First-principles data

compound, space group, case, method, atomic volume [A^3/atom], measured
Na2ZnBr4, Pnma, -1.5% biaxial strain in the (001) plane, GGA-PBEsol, 28.9, unstrained Na2ZnBr4 (Pnma): volume 29.81 Å³/atom (diffraction)
trigonal CrMoN2, "P3m1, #156", -, MACE-MPA-0 (machine-learned potential), 9.3, -
Ni4AgCuSn2, R-3m, +1.5% uniaxial strain along [0001], PET-OMat-S (machine-learned potential), 14.1, -
monoclinic SnZrGe2Si2N8, "Pm, #6", -3% biaxial strain in the (010) plane, GGA-PBE, 12.8, -